{"compound": "orthorhombic perovskite potassium niobate", "method": "DFT (PBEsol)", "V/N [Å^3/atom]": 12.8, "experiment": "volume = 12.94 Å³/atom (diffraction)"}
{"compound": "TiAl₂Ba₃O₈", "space_group": "Cm, #8", "method": "DFT (PBEsol)", "V/N [Å^3/atom]": 14.4}
{"compound": "calcium pyroniobate (Ca₂Nb₂O₇)", "space_group": "Fd-3m, #227", "system": "+1% biaxial strain in the (110) plane", "method": "DFT (PBEsol)", "V/N [Å^3/atom]": 13.0, "experiment": "unstrained Ca2Nb2O7 (Fd-3m): volume = 12.56 Å³/atom (diffraction)"}
{"compound": "CdZn4S5", "space_group": "I-4m2", "system": "+2% biaxial strain in the (110) plane", "method": "Stillinger-Weber (force field)", "V/N [Å^3/atom]": 21.1}
{"compound": "Cd2STe", "space_group": "P3m1", "method": "DFT (PBEsol)", "V/N [Å^3/atom]": 29.0}
{"compound": "Sn₂AlGaMn₂", "space_group": "P4mm, #99", "method": "r2SCAN meta-GGA", "V/N [Å^3/atom]": 18.6}
{"compound": "GeSiO₄", "space_group": "Cmmm, #65", "system": "-2.4% uniaxial strain along [001]", "method": "DFT (PBEsol)", "V/N [Å^3/atom]": 8.6}
{"compound": "indium(I) chloride (InCl)", "space_group": "Cmcm, #63", "method": "rev-vdW-DF2", "V/N [Å^3/atom]": 29.5, "experiment": "InCl (P213): volume = 29.56 Å³/atom (diffraction)"}
{"compound": "PaYO₄", "space_group": "I4₁/amd, #141", "system": "+1.5% biaxial strain in the (001) plane", "method": "MACE-MPA-0+D3(BJ) (machine-learned potential)", "V/N [Å^3/atom]": 13.2}
{"compound": "BaCaF4", "space_group": "R-3m", "system": "+0.75% biaxial strain in the (11-20) plane", "method": "DFT (PBE)", "V/N [Å^3/atom]": 17.6}
{"compound": "wurtzite GaN", "space_group": "P63mc", "method": "r2SCAN meta-GGA", "V/N [Å^3/atom]": 11.7, "experiment": "volume = 11.52 Å³/atom (diffraction)"}
{"compound": "vanadium carbide (VC)", "space_group": "P-6m2, #187", "method": "DFT-LDA", "V/N [Å^3/atom]": 8.8, "experiment": "VC (Fm-3m): volume = 9.14 Å³/atom (diffraction)"}
{"compound": "TiSrBaO₄", "space_group": "I4mm, #107", "method": "MACE-MPA-0 (machine-learned potential)", "V/N [Å^3/atom]": 14.9}
{"compound": "VZrN₂", "space_group": "P4/mmm, #123", "system": "at 2.5 GPa", "method": "DFT (PBEsol)", "V/N [Å^3/atom]": 10.3}
{"compound": "PbSi₅N₈", "space_group": "R-3m, #166", "system": "+4.5% biaxial strain in the (0001) plane", "method": "DFT (PBEsol)", "V/N [Å^3/atom]": 10.1}
{"compound": "Co₃PtGe₂Si₂", "space_group": "Pm, #6", "system": "+1% uniaxial strain along [001]", "method": "r2SCAN meta-GGA", "V/N [Å^3/atom]": 13.1}